GW (G0W0@r2SCAN) run on RbYS2 in R-3m, #166, start: r²SCAN finished: calculated band gap = 4.1 eV; vs measured: RbYS2 (R-3m): band gap = 4.04 eV (doped, band edge in photoluminescence excitation)
HSE run on MgHf5N6 in C2/m, #12 finished: calculated band gap = 0.0 eV
HSE run on Li2TiTeO6 in Pnn2, #34 finished: calculated band gap = 4.2 eV; vs measured: band gap = 3.67 eV
HSE run on ordered CuAl5Te0.2S7.8 in P1, #1 finished: calculated band gap = 2.4 eV
HSE run on GaSbTe2 in Pnma, #62 finished: calculated band gap = 0.8 eV
r²SCAN run on Cu2AsO4 in I4_1/amd, #141 finished: calculated band gap = 0.0 eV
HSE run on λ-Ta2O5 finished: calculated band gap = 3.8 eV; vs measured: Ta2O5 (phase not stated): band gap = 4.2 eV (300 K)
HSE run on CsMg4SbTe3 in P-3m1, #164 finished: calculated band gap = 1.7 eV